DFT results

We ran PBEsol on a film, in (100) orientation, of titanium(IV) oxide (TiO₂) (~12 Å thick, outermost O replaced by Se) and found that its average nearest-neighbor distance is 1.880 Å, its vertical distance between the top and bottom atoms is 13.22 Å and its first-neighbor distance from a substitutional site to the film's host atoms is 2.405 Å.

We ran PBEsol on a neutral As-on-Nb antisite (next to 2 As and 4 P) in Nb2AsP [Imm2] (36-atom cell, from the pure elements) and found that its formation enthalpy is 3.79 eV.

We ran PET-MAD-S 1.6 (machine-learned potential) on monoclinic As₃Mg₆Sb [Cm, No. 8] and found that its V/N is 22.6 A^3/atom.

When a neutral calcium vacancy defect in tetragonal AsCa₂Rb₂Sb [P4mm, No. 99] ((001) biaxial strain ε = +1.5%, 24-atom cell, relative to the pure elements) is calculated with PBEsol, the formation enthalpy is 3.89 eV.

When rhombohedral CdHgSSe(112̄0) [R3m, No. 160] (6.4 Å thick film) is calculated with LDA, the VBM depth below vacuum is 5.78 eV.

We ran PBEsol on the (110) surface of rock-salt PbTe [Fm-3m] (11.4 Å film) and found that its VBM depth below vacuum is 4.55 eV. Measurements on PbTe (Fm-3m) find an ionisation energy of 5 eV (sum of gap and electron affinity).

When a neutral carbon vacancy defect in calcite calcium carbonate (supercell size: 40 atoms) is calculated with r2SCAN, the average outward movement of the atoms coordinating the defect site is -0.466 Å and the largest atomic shift in the host crystal is 1.142 Å.

When the (11-20) surface of alpha-GeTe [R3m] (8.3 Å film) is calculated with PBE, the VBM depth below vacuum is 4.51 eV.

When a neutral tantalum vacancy defect in monoclinic Mo₂N₄TaW [P2/m, No. 10] (supercell size: 32 atoms) is calculated with r2SCAN, the average outward movement of the atoms coordinating the defect site is 0.004 Å and the largest atomic shift in the host crystal is 0.135 Å.

We ran PBEsol on trigonal AlIn₂NP₂ [P3m1, No. 156] and found that its V/N is 20.2 A^3/atom.

We ran MACE-MPA-0 (machine-learned potential) on a neutral native copper interstitial in monoclinic CaCu₄Ge₄La [C2/m, No. 12] (30-atom cell, μ_i = μ_i(pure element)) and found that its formation enthalpy is 1.71 eV.

We ran MACE-MPA-0 (machine-learned potential) on CoGe [Pm-3m] and found that its V/N is 11.9 A^3/atom.

When a bismuth atom occupying a titanium lattice site in rhombohedral Mg₂O₆SiTi [R3, No. 146] (1 out of 4) is calculated with PBEsol (remark: doubtful), the substitution energy E_sub is 7.67 eV.

We ran r2SCAN on 3C-gallium monophosphide and found that its theoretical band gap is 1.93 eV. Experimentally, GaP (F-43m) has a band gap of 2.24 eV (p-type).

When orthorhombic Hf₃O₈Zr [Amm2, No. 38] is calculated with HSEsol, the theoretical largest energy gap near the Fermi level is 6.009 eV and the theoretical occupied-unoccupied gap is 6.009 eV.

When TiNiCd [P-62m] is calculated with WC, the average DOS within approximately ±0.4 eV of the Fermi level is 0.941 states/eV per atom.

When a germanium atom occupying an aluminum lattice site (next to 3 Ni) in trigonal Al₄CuNi [P3m1, No. 156] (1 out of 16) is calculated with PBEsol, the average DOS within approximately ±0.4 eV of the Fermi level is 0.381 states/eV per atom.

When monoclinic As₄Cs₃O₈Rb [Pm, No. 6] is calculated with PBE+D3(BJ) (remark: doubtful: the k-points may have missed a band edge, or a crossing of bands), the CBM effective mass is 1.06 m_0.

We ran vdW-DF-cx on an atomically thin sheet of monoclinic Nb₂Se₆Ta [C2/m, No. 12] (2L) and found that its average DOS within approximately ±0.2 eV of the Fermi level is 0.518 states/eV per atom.

When orthorhombic AlAu [Pnma, No. 62] is calculated with PBEsol, the average DOS within approximately ±0.2 eV of the Fermi level is 0.235 states/eV per atom.

When the (100) surface of MnVO4 [Cmmm] (12.6 Å film) is calculated with LDA, the average DOS within approximately ±0.2 eV of the Fermi level is 0.515 states/eV per atom, the spin polarization P close to the Fermi level is -36.54 % and the largest on-site spin moment is 2.486 Bohr magnetons.

We ran PW91 on MoWO6 [P4mm] (remark: doubtful) and found that its theoretical largest energy gap near the Fermi level is 0.283 eV.

When a tantalum atom occupying a tin lattice site in tetragonal BaO₆PbSn₂ [I4̄2m, No. 121] (1 out of 6) is calculated with PBE, the theoretical largest energy gap near the Fermi level is 1.492 eV and the theoretical occupied-unoccupied gap is 0.000 eV.

When wurtzite indium monophosphide is calculated with Vashishta (force field), the V/N is 25.8 A^3/atom. In the lab, InP (F-43m) shows a volume of 25.41 Å³/atom (diffraction).